{"compound": "CsLa8AlTi3Ta8O40", "space_group": "P-1, #2", "method": "DFT-r2SCAN", "K0 [GPa]": 37}
{"compound": "Zr8C2N", "space_group": "C2/m, #12", "method": "r2SCAN+rVV10", "formation energy [eV/atom]": -0.71}
{"compound": "SrNdGaO4", "space_group": "P21/c", "system": "Si on Ga's site", "method": "r2SCAN, against HSE06's band edges", "remark": "4f levels left out", "donor transition level below the conduction band minimum [eV]": 0.59, "ionisation energy of the defect's deepest level with respect to the closer band edge [eV]": 0.59}
{"compound": "KSrHfTaN4", "space_group": "P2/m", "method": "DFT-r2SCAN", "mean surface energy of the equilibrium morphology [J/m²]": 0.80, "fractional area of the dominant set of symmetry-equivalent faces on the Wulff polyhedron [%]": 58, "flatness of the crystal's equilibrium form": 1.2, "sphericity Ψ of the equilibrium particle shape": 0.85, "ΔEf (5 nm particle) [eV/atom]": -1.205}
{"compound": "orthorhombic LaYO3", "space_group": "Pnma", "method": "r2SCAN+U, at the ground state's structure", "estimated EC − E_5d(Ce³⁺) [eV]": 0.59}
{"compound": "In5N4", "space_group": "R-3m, #166", "method": "r2SCAN+rVV10", "remark": "the magnetic order is undecided", "net magnetic moment μ [μB/atom]": 0.03}
{"compound": "KBa3SiS3", "space_group": "Pban, #50", "method": "DFT-r2SCAN", "shear modulus [GPa]": 19, "modulus of elasticity [GPa]": 47}
{"compound": "LaSF", "space_group": "P6_3/mmc, #194", "method": "DFT-r2SCAN", "volume per atom [A^3/atom]": 23.5, "expt.": "LaSF (P4/nmm): volume 18.96 Å³/atom (diffraction)"}
{"compound": "Ti2TaN3", "space_group": "C2/m", "system": "(131) surface", "method": "DFT-r2SCAN", "work function [eV]": 2.83}
{"compound": "LiYC6Te2", "space_group": "P21/m", "method": "r2SCAN+rVV10", "volume per atom [A^3/atom]": 17.4}
{"compound": "Sr3(BO3)2", "space_group": "R-3c, #167", "method": "r2SCAN+rVV10", "formation energy [eV/atom]": -3.15}
{"compound": "Ce4FeCo3Si4", "space_group": "P-42m", "method": "DFT-r2SCAN", "calculated band gap [eV]": 0.00}
{"compound": "SrLaScIrSiO3", "space_group": "P4/nmm", "method": "DFT-r2SCAN", "density ρ [g/cm³]": 7.00, "energy above the lowest-energy combination of other phases [meV/atom]": 8, "E_coh per atom [eV/atom]": 6.48, "N(EF) [per eV per atom]": 0.23}
{"compound": "Ti3O5", "space_group": "C2/m, #12", "method": "DFT-r2SCAN", "formation energy [eV/atom]": -3.23, "expt.": "formation enthalpy -2450 kJ/mol (298 K)"}
{"compound": "Ta14Nb4W6GeS3", "space_group": "P4mm", "system": "(001) surface", "method": "DFT-PBEsol", "γ_surf [J/m²]": 0.34}
{"compound": "BeV2O6", "space_group": "P4_32_12, #96", "method": "r2SCAN+U", "volume per atom [A^3/atom]": 17.2}
{"compound": "SrCaCrF7", "space_group": "Pnma, #62", "method": "r2SCAN+U", "remark": "the magnetic order is undecided", "net magnetic moment μ [μB/atom]": 0.30}
{"compound": "InVI3", "space_group": "P6_3/mmc, #194", "method": "r2SCAN+rVV10", "net magnetic moment μ [μB/atom]": 0.00}
{"compound": "Na2Ti6C3O6", "space_group": "C2/m", "method": "DFT-r2SCAN", "net magnetic moment μ [μB/atom]": 0.00}
{"compound": "NiSeO3", "space_group": "Pnma, #62", "method": "r2SCAN+rVV10", "largest atomic magnetic moment [Bohr magnetons]": 1.64, "magnetization [T]": 0.00, "E(lowest non-FM order) − E(FM) [meV per magnetic atom]": -35.2, "expt.": "ordered moment 2.11 μB (perovskite, for Ni, 2.3 K, neutron powder diffraction)"}
{"compound": "HgTiTeO6", "space_group": "Pna2_1, #33", "system": "(100) facet", "method": "DFT-r2SCAN", "adsorption energy E_ads of H2O on a surface metal or metalloid cation [eV]": -0.85}
{"compound": "Be5CN2", "space_group": "I-4m2, #119", "method": "DFT-HSE06", "calculated smallest valence-to-conduction band separation at the same k-point [eV]": 3.54}
{"compound": "NaSnN", "space_group": "P6_3mc, #186", "method": "r2SCAN+rVV10", "exfoliation energy per unit area [meV/Å^2]": 111.5, "non-dispersion part of the exfoliation energy [meV/Å^2]": 92.9}
{"compound": "LaTaC2", "space_group": "Pnma", "system": "(203) surface", "method": "DFT-r2SCAN", "remark": "perhaps lowered by a distortion", "γ_surf [J/m²]": 1.43}
{"compound": "NaBiTeS", "space_group": "F-43m, #216", "method": "DFT-HSE06", "calculated smallest valence-to-conduction band separation at the same k-point [eV]": 2.15, "calculated band gap in the presence of spin-orbit coupling [eV]": 1.25}
{"compound": "TaNb2Re3", "space_group": "P-3m1, #164", "system": "(0001) facet", "method": "DFT-r2SCAN", "γ_surf [J/m²]": 3.55}
{"compound": "Ca4Ga6O12(O2)", "space_group": "Fmm2, #42", "method": "DFT-r2SCAN", "hole self-trapping energy [eV]": 1.42, "position of the hole polaron level relative to the valence band edge [eV]": 2.85, "STH level depth on oxygen [eV]": 2.85}
{"compound": "KMn5Ge3", "space_group": "Cmcm, #63", "method": "DFT-r2SCAN", "net magnetic moment μ [μB/atom]": 0.00}
{"compound": "RbHfAsSe", "space_group": "R3m", "system": "elements: metals", "method": "DFT-r2SCAN", "lowest energy change on exchanging the positions of two dissimilar atoms [eV]": 4.05}
{"compound": "Na3Cd14RhTe16", "space_group": "C2", "method": "r2SCAN+rVV10", "K0 [GPa]": 39}
{"compound": "Ba3HSi5B7O24", "space_group": "P1, #1", "method": "DFT-r2SCAN", "hole self-trapping energy [eV]": 0.74, "position of the hole polaron level relative to the valence band edge [eV]": 1.75}
{"compound": "Rb13Ag2P5", "space_group": "P-3m1, #164", "method": "r2SCAN+rVV10", "shear modulus [GPa]": 8, "modulus of elasticity [GPa]": 21}